DFT results

PBE0+SOC run on ScCuHfS4 in Imma finished: calculated min. direct gap = 1.554 eV
r²SCAN0 run on AlB2N3 in P3m1, at 4.5 GPa finished: calculated min. direct gap = 6.891 eV
DFT-HSE06 run on spinel GeSi2N4, at 2.5 GPa finished: calculated min. direct gap = 4.842 eV
OFR2 run on zinc-blende BeS in F-43m finished: calculated min. direct gap = 5.846 eV
r²SCAN0 run on Mg2 S3 Te1 Zn2 in No. 156 finished: calculated min. direct gap = 2.086 eV
DFT-HSE06 run on ordered Mg0.75Zn0.25Te in No. 215, ε_biax = +3% in the (111) plane finished: calculated min. direct gap = 2.421 eV
LAK run on In3Al3NP5 in P3m1, at 3 GPa finished: calculated min. direct gap = 0.162 eV
DFT-HSE06 run on Ga2 In1 N4 Sc1 in No. 166, ε_biax = +2.4% in the (0001) plane finished: calculated min. direct gap = 2.645 eV
GW (G₀W₀@PBE) run on chlorine azide in No. 36 finished: calculated min. direct gap = 5.955 eV
r²SCAN+SOC run on ordered MgS0.5Te0.5 in No. 160, +3% [1-100]/[0001] shear strain finished: calculated min. direct gap = 1.805 eV
DFT-HSE06 run on silver metaphosphate in No. 12, keeping the AgAsO3 lattice finished: calculated min. direct gap = 2.236 eV
HSE06+D3(BJ) run on monoclinic InSe in C2/m finished: calculated min. direct gap = 1.956 eV [observed: InSe (rhombohedral, R3m): smallest direct gap = 1.35 eV]
GW (G₀W₀@HSE06) run on ordered Sc0.5Al0.5N in No. 115, ε_biax = -1% in the (001) plane finished: calculated min. direct gap = 4.728 eV
LDA (VWN) run on In1 La1 Rb2 S4 in No. 10 finished: calculated min. direct gap = 1.014 eV
DFT-r2SCAN run on ordered Mg0.5Zn0.5O in No. 160, at 2 GPa finished: calculated min. direct gap = 2.246 eV [observed: Mg0.5Zn0.5O (alloy, P63mc): band gap = 4.5 eV (film)]
r²SCAN0 run on Hg5SeTe4 in Imm2, on the lattice of Cd5SeTe4 finished: calculated min. direct gap = 0.404 eV
HSEsol run on β-gallia, ε_biax = -3% in the (001) plane finished: calculated min. direct gap = 4.351 eV [observed: unstrained Ga2O3 (β, C2/m): smallest direct gap = 4.9 eV (ARPES)]
PBE0 run on BaZrO3 in I4/mcm finished: calculated min. direct gap = 5.463 eV [observed: BaZrO3 (cubic perovskite, Pm-3m): smallest direct gap = 4.89 eV (UV-visible transmittance)]
DFT-HSE06 run on Ag1 F6 Rb2 Rh1 in No. 225 finished: calculated min. direct gap = 3.847 eV
DFT-r2SCAN run on CdSnBr6 in R-3 finished: calculated min. direct gap = 1.392 eV
GW (G₀W₀@r²SCAN) run on Cd1 Ge1 S4 Sn1 Zn1 in No. 6 (remark: doubtful: differences from other cells or methods may come from unequal k-meshes, smearings or other settings) finished: calculated min. direct gap = 1.754 eV
DD-PBE0 run on Au1 Ga1 Zr1 in No. 216 finished: calculated min. direct gap = 0.785 eV
B3LYP run on magnesium silicide in No. 225, +3% biaxial strain in (110), no Poisson relaxation finished: calculated min. direct gap = 2.460 eV, elastic strain energy = 15.88 meV atom⁻¹, mean in-plane stress (negative in compression) = 3.681 GPa [observed: unstrained Mg2Si (Fm-3m): smallest direct gap = 2.17 eV]
r²SCANh run on Cl1 Li1 O2 in No. 63 finished: calculated min. direct gap = 4.630 eV
DFT-HSE06 run on Al1 B1 Ga2 P4 in No. 38 finished: calculated min. direct gap = 1.683 eV
r²SCAN+SOC run on copper indium telluride in No. 122, -1% strain applied along the [100] axis finished: calculated min. direct gap = 0.236 eV [observed: unstrained CuInTe2 (chalcopyrite, I-42d): band gap = 0.96 eV (300 K)]
r²SCAN50 run on Cd8 S6 Se1 Te1 in No. 160 finished: calculated min. direct gap = 2.812 eV
vdW-DF-cx run on Br1 F2 Rb1 in No. 166, ε_biax = -2.25% in the (0001) plane finished: calculated min. direct gap = 2.596 eV
PBEsol+D3 run on As1 Li1 Sr1 in No. 187 finished: calculated min. direct gap = 0.840 eV
HSE06+D3(BJ) run on Ga2BiSbSe4Te2 in Cm, on the lattice of In2BiSbSe4Te2 finished: calculated min. direct gap = 0.469 eV
HSEsol+SOC run on Ba2 F1 N1 in No. 166, +2.4% biaxial strain in (0001), no Poisson relaxation finished: calculated min. direct gap = 1.867 eV
TPSSh run on B1 Ga2 P3 in No. 156, ε_biax = -0.75% in the (0001) plane finished: calculated min. direct gap = 1.675 eV